Computed values

RbZn₄As₃ (P4/mmm) (uniaxial strain ∥ [110]: -0.8%) was studied in PBEsol, where its volume equals 21.7 Å³ per atom. In experiments on unstrained RbZn4As3 (P4/mmm), the volume is 22.52 Å³/atom (200 K, diffraction).
Within PBE+D3(BJ), ordered GaTe₀.₅Se₀.₅ (P6̄m2) (under biaxial strain of +2.4% in the (0001) plane) is found to have a volume of 28.0 Å³ per atom.
Ru₂CoNiSi₈ (R3m) was studied in vdW-DF-cx, where its density of states within about 0.4 eV of the Fermi level equals 0.362 states/eV per atom.
Within r2SCAN+rVV10, LaBi₂Pb (P4/mmm) is found to have a bulk modulus of 55 GPa.
Within MS2, ordered Ga₀.₇₅Al₀.₂₅P (Cm) is found to have a hole mass (harmonic mean over directions) of 0.271 m_e.
Within r²SCAN, Mg₄Hg₂SeSTe₄ (C2) is found to have a mean distance from the Mg site to its 4 nearest neighbours of 2.723 Å.
PdPtNi₂ (R3̄m) was studied in PBE, where its density equals 12.92 g/cm³, its mean distance to the nearest neighbour equals 2.632 Å, its lattice constant a equals 2.706 Å, its lattice constant c equals 25.46 Å and its mean distance from the Pd site to its 12 nearest neighbours equals 2.668 Å.
MgPbS2 (P4/mmm) was studied in LDA, where its volume equals 22.1 Å³ per atom.
Within rSCAN, a sheet of NiO is found to have a calculated band gap of 0.00 eV.
CdP₂ (I4₁22) was studied in PBE0@PBE, where its calculated band gap equals 1.95 eV. As measured, CdP2 (P43212) has a band gap of 2.02 eV (single crystal, 293 K).
Al₃Sn (C2/m) was studied in PET-OMAD-S (machine-learned potential) (remark: without LO-TO splitting), where its highest zone-center phonon frequency equals 302 cm⁻¹.
Within rigid-ion Morse (force field), ordered Si₀.₅Ge₀.₅O₂ (P2₁/c) (under biaxial strain of +2.25% in the (001) plane) is found to have an energy relative to the unstrained cell of 11.56 meV/atom and a mean in-plane stress, positive in tension of 8.728 GPa.
Within PET-OMat-S (machine-learned potential), a sheet of PtSSe (-1% in-plane biaxial strain) is found to have an energy relative to the unstrained cell of 2.347 meV/atom and a mean in-plane stress, positive in tension of -0.981 N/m.
BaPbZr2O6 (Pmm2) was studied in MACE-MPA-0+D3(BJ) (machine-learned potential), where its lowest optical phonon at the zone centre (negative if imaginary) equals 40.68 cm⁻¹.
Within PBE+D3(BJ), HgMg₂SeTe₂ (P3m1) is found to have a volume of 31.7 Å³ per atom.
Within LDA, SiP₂O₇ (P6₃/m) (under biaxial strain of +3% in the (0001) plane) is found to have a volume of 11.7 Å³ per atom. Experiment gives unstrained SiP2O7 (P21/c) a volume of 11.01 Å³/atom (diffraction).
Within GFN1-xTB (tight binding), ordered Si₀.₅Ge₀.₅ (P6₃/mmc) is found to have a density of states within about 0.2 eV of the Fermi level of 0.488 states/eV per atom, a mean Fermi velocity of 6.331 10⁵ m/s and an energy relative to the P3m1 structure of 365.9 meV/atom.
Within PET-OMat-S (machine-learned potential), W₃Ru₃AlSi₂ (P6̄2m) (external pressure of 2 GPa) is found to have a volume of 14.3 Å³ per atom.
Within r²SCAN, L21 NbRu₂Al is found to have a lowest optical phonon at the zone centre (negative if imaginary) of 206.5 cm⁻¹.
Within MACE-MPA-0 (machine-learned potential), SrSnO₃ (Pm3̄m) (constrained to the BaSnO₃ lattice) is found to have a bulk modulus of 106 GPa.
ordered Sn₀.₅Ge₀.₅O₂ (Cmmm) was studied in GW (G0W0@PBE), where its calculated band gap equals 2.09 eV.
Pb4Se3Te (C2/m) (-0.75% biaxial strain in the (100) plane) was studied in PET-MAD-S 1.6 (machine-learned potential), where its volume equals 30.8 Å³ per atom.
ordered Sc₀.₇₅Ga₀.₂₅N (P6̄m2) was studied in PBEsol, where its calculated smallest direct gap equals 1.184 eV.
Within AM05, TlLi₂CuO₂ (I4mm) is found to have a calculated band gap of 0.33 eV.